Simulation summary

Task: estimate the PBEsol result for Co2ZrGa Heusler alloy(110) (d_slab = 4.2 Å).
Answer: net magnetic moment 0.00 μB per atom

Q: What does PBE give for the (110) surface of ferrite (Fe) (d_slab = 4.0 Å)?
A: The net magnetic moment is 2.64 μB per atom.

Q: What does PBEsol give for Ti2ZnSn(110) [Pmmm] (d_slab = 4.7 Å)?
A: The surface energy is 1.40 J/m².

Q: What does r2SCAN give for a neutral vacant Sb site in Mg3Sb2 [P-3m1] (in the magnesium-rich limit, using a cell of 45 atoms) (remark: doubtful)?
A: The formation energy is 1.57 eV.

Q: What does PBE0@PBE give for a sheet of BiInI2Br4 [P1] (3 layers)?
A: The ionization potential is 7.65 eV.

Task: estimate the PET-OMat-S (machine-learned potential) result for Mg3ZnCd2Te6 [Cm].
Answer: volume 34.2 Å³ per atom

Q: What does r2SCAN give for substitutional Si on the Al site (site 1 of 3) in ordered In0.5Al1.5O3 [R3] (site fraction 1/12) (remark: doubtful: it includes the strain energy of another functional's geometry)?
A: The substitution energy is 3.97 eV.

Q: What does revPBE give for zincblende Si0.5Ge0.5?
A: The bulk modulus is 75 GPa.

Task: estimate the PBEsol result for MgZn2O3(11-20) [P3m1] (d_slab = 6.5 Å).
Answer: theoretical band gap 1.85 eV
In the lab, MgZn2O3 (alloy, P63mc) shows a band gap of 3.99 eV (film, optical transmission).

Task: estimate the PBEsol result for Pd5Cu2(100) [C2/m] (d_slab = 16.4 Å).
Answer: density of states within about 0.2 eV of the Fermi level 1.296 states/eV per atom

Q: What does r2SCAN give for substitutional Sn on the Ge site in ordered Ge0.5Si0.5O2 [P-42_1m] (site fraction 1/4) (remark: doubtful)?
A: The substitution energy is 0.92 eV.

Q: What does PBE+D3 give for LiSi2N3(110) [Cmc2_1] (d_slab = 4.6 Å)?
A: The electron affinity is 1.93 eV.

Q: What does PBEsol give for Cd2PI(11-20) [R3m] (d_slab = 8.7 Å)?
A: The mean distance to the nearest neighbour is 2.560 Å, the distance between the film's outermost nuclei is 7.289 Å and the shortest distance between two atoms is 2.423 Å.

Q: What does r2SCAN+D3(BJ) give for a sheet of ordered InTe0.5Se0.5 [P6_3mc] (number of layers: 3) (remark: doubtful)?
A: The electron affinity is 4.15 eV.

Q: What does PBE give for substitutional In on the Al site in CoAl [P4/mmm] (biaxial ε_∥ = -2% on (001), doping level 1/16) (remark: doubtful: the average over energy may be far from the value at the Fermi level itself, and can even change the other way)?
A: The density of states within about 0.4 eV of the Fermi level is 0.458 states/eV per atom.

Q: What does SCAN give for a sheet of BN [P-6m2] (number of layers: 4)?
A: The theoretical band gap is 4.83 eV.
In the lab, BN (P-6m2) shows an optical gap of 5.83 eV (film, 1 layer, UV-vis absorption).